We ran DFT-r2SCAN on CuBC4N4 (P-43m) (-4.5% uniaxial strain along [001]) and found that its computed smallest direct gap is 3.523 eV. When MoN2 (P63/mmc) is calculated with MN12-L, the computed smallest direct gap is 1.240 eV. When ScAuSe2 (R-3m) is calculated with vdW-DF-cx, the computed smallest direct gap is 1.041 eV. When InGa2AlAs4 (Pmm2) is calculated with GW (G0W0@HSE06), the computed smallest direct gap is 1.593 eV. When monoclinic ordered Mg0.25Zn0.5Hg0.25Te (Pm, No. 6) is calculated with HISS, the computed smallest direct gap is 1.748 eV. When monoclinic AlGa2P2Sb (Cm, No. 8) is calculated with HSEsol, the computed smallest direct gap is 1.419 eV. When delafossite CuAlO2 (R-3m) (-2% biaxial strain in the (11-20) plane) is calculated with mTASK, the computed smallest direct gap is 3.268 eV. We ran DFT-HSE06 on Cd4ZnSTe4 (R3m) and found that its computed smallest direct gap is 1.141 eV and its hole mass (harmonic mean over directions) is 0.259 m_e. We ran HSEsol on orthorhombic PdNa2S2 (Cmc21, No. 36) and found that its computed smallest direct gap is 2.607 eV and its hole mass (harmonic mean over directions) is 1.256 m_e. When orthorhombic ordered Cd0.25Zn0.75S (Amm2, No. 38) is calculated with evGW@r2SCAN, the computed smallest direct gap is 3.554 eV. In experiments on Cd0.25Zn0.75S (alloy, P63mc), the band gap is 3.2 eV (film, optical absorption). When monoclinic ordered Ba0.5Sr0.25Ca0.25Se (P2/m, No. 10) is calculated with HISS, the computed smallest direct gap is 3.152 eV. We ran r2SCAN+D4 on tetragonal K2CsAsO4 (I-42m, No. 121) (at a pressure of 10 GPa) and found that its computed smallest direct gap is 5.071 eV. We ran DFT-r2SCAN on GaAl2As3 (P3m1) and found that its computed smallest direct gap is 1.593 eV. When rhombohedral ordered SnGe1.5Si0.5N4 (R3m, No. 160) (uniaxial [0001] strain of +1.5%, laterally clamped) is calculated with r2SCANh, the computed smallest direct gap is 2.494 eV. We ran DD-r2SCANH on rhombohedral ordered In0.4Ga0.2Al0.4N (R3m, No. 160) and found that its computed smallest direct gap is 2.356 eV. When trigonal Al4In2P3As3 (P3m1, No. 156) is calculated with DFT-PBEsol, the computed smallest direct gap is 0.883 eV.